Q: What does DFT-PBEsol give for Cu4 Hf1 Sc6 Zr1 (space group #139)?
A: The volume is 18.5 A^3/atom.

Q: What does DFT-PBEsol give for Al1 Li1 Sc1 Zn1 (space group #216)?
A: The volume is 15.8 A^3/atom.

Task: estimate the PET-OMat-S (machine-learned potential) result for Re1 Rh2 (space group #63) (under 7.5 GPa pressure).
Answer: volume 13.9 A^3/atom

Task: estimate the MACE-MPA-0 (machine-learned potential) result for Ag2 Ca1 S1 Si1 Te3 (space group #8).
Answer: volume 30.4 A^3/atom

Q: What does HSE06+D3(BJ) give for Hf2 Se1 Te5 (space group #6)?
A: The volume is 25.7 A^3/atom.

Task: estimate the DFT-PBEsol result for C4 Ta1 Ti3 (space group #65).
Answer: volume 10.2 A^3/atom

Task: estimate the DFT-PBEsol result for Br5 K2 S1 Ta1 (space group #107).
Answer: volume 30.2 A^3/atom

Q: What does DFT-r2SCAN give for ZrPtPdIn (space group F-43m)?
A: The volume is 17.9 A^3/atom.

Q: What does MACE-MPA-0 (machine-learned potential) give for half-Heusler ScAuSn (space group F-43m) (at 2 GPa)?
A: The volume is 22.7 A^3/atom.
In the lab, ScAuSn (F-43m) at ambient pressure shows a volume of 22.04 Å³/atom (diffraction).

Q: What does r2SCAN+SOC give for TaNbWRu (space group P4mm)?
A: The volume is 16.3 A^3/atom.

Q: What does DFT-PBEsol give for Cd1 Mg7 O8 (space group #166)?
A: The volume is 9.8 A^3/atom.

Task: estimate the DFT-PBEsol result for Ga2 Mg1 O6 Zn2 (space group #160).
Answer: volume 11.1 A^3/atom